Computed values

crystal & space group & system & functional & result & experimental value \\
\hline
GeSi4 & C2/m & +1% uniaxial strain along [010] & SevenNet-l3i5 (machine-learned potential) & strain energy E_s 0.785 meV atom⁻¹; uniaxial stress (tension positive) 1.194 GPa & - \\
WMoSTe3 & P3m1, no. 156 & - & PBE & calculated energy gap 0.5 eV & - \\
zinc-blende ZnSe & F-43m & - & Stillinger-Weber (force field) & volume per atom 23 A^3/atom & volume = 22.55 Å³/atom (diffraction) \\
NiRu & P4/mmm & - & PBE & incompressibility 257 GPa & - \\
MnFePdNi5 & Amm2, no. 38 & -2.4% uniaxial strain along [010] & PBE & unit-cell edge length a 3.647 angstrom; cell length b 7.068 angstrom; unit-cell parameter c 7.342 angstrom; density ρ 8.962 g cm⁻³; ⟨d_NN⟩ 2.489 angstrom; shortest bond length from Fe to its first coordination sphere 2.456 angstrom & - \\
HfGeO4 & Cmmm & - & PBEsol & volume per atom 11 A^3/atom & HfGeO4 (I41/a): volume = 10.34 Å³/atom (diffraction) \\
InAl2Sb3 & Imm2, no. 44 & - & PBE & density ρ 4.611 g cm⁻³; ⟨d_NN⟩ 2.718 angstrom; unit-cell edge length a 4.495 angstrom; cell length b 13.47 angstrom; unit-cell parameter c 6.354 angstrom; average distance from the Sb site to its 4 nearest neighbors 2.753 angstrom & - \\
BaMnO3 & P6_3mc, no. 186 & +0.75% biaxial strain in the (0001) plane & PBEsol & maximum atom-resolved spin moment 2.693 μB; strain energy E_s 0.641 meV atom⁻¹; average in-plane stress (σ_xx + σ_yy)/2 (tensile > 0) 1.446 GPa & unstrained BaMnO3 (hexagonal, P63/mmc): ordered moment = 3 μB (for Mn, 1.8 K) \\
WMoS3Te & P2_1/m, no. 11 & - & LDA & calculated energy gap 0.6 eV & - \\
TiO2 & P4_2/nmc, no. 137 & - & PET-OMAD-S (machine-learned potential) & volume per atom 10 A^3/atom & TiO2 (P42/mnm): volume = 10.41 Å³/atom (diffraction) \\
AsTe & Fm-3m, no. 225 & -1% biaxial strain in the (001) plane & rev-vdW-DF2 & DOS near E_F (about ±0.2 eV) 0.555 states/eV per atom; mean magnitude of the group velocity on the Fermi surface 14.48 10⁵ m/s; strain energy E_s 2.719 meV atom⁻¹; average in-plane stress (σ_xx + σ_yy)/2 (tensile > 0) -1.623 GPa & - \\
TiTaSi4 & F222, no. 22 & -4.5% biaxial strain in the (001) plane & SevenNet-l3i5 (machine-learned potential) & volume per atom 14 A^3/atom & - \\